## orthorhombic erbium monosilicide (Cmcm, #63)
DFT (LDA) results
formation energy: -0.90 eV/atom

## C15 LuFe2
r²SCANh results
formation energy: 0.02 eV/atom

## MgCu2-type CePt2
DFT-PBEsol results
formation energy: -0.97 eV/atom

## wurtzite-stannite copper cadmium germanium sulfide (Pmn21, #31)
DFT (LDA) results
formation energy: -0.46 eV/atom

## c-Zr3N4 (I-43d)
SCAN results
formation energy: -1.76 eV/atom

## luberoite (Pt5Se4)
vdW-DF3-opt2 results
formation energy: -0.30 eV/atom
measured: formation enthalpy = -265.4 kJ/mol (298 K)

## TiAl3-type VPt3
BLYP results
formation energy: -0.45 eV/atom
measured: formation enthalpy = -110 kJ/mol (direct synthesis calorimetry at 1473 K)

## Heusler Mn2VGa (Fm-3m)
r²SCAN+D4 results
formation energy: -0.32 eV/atom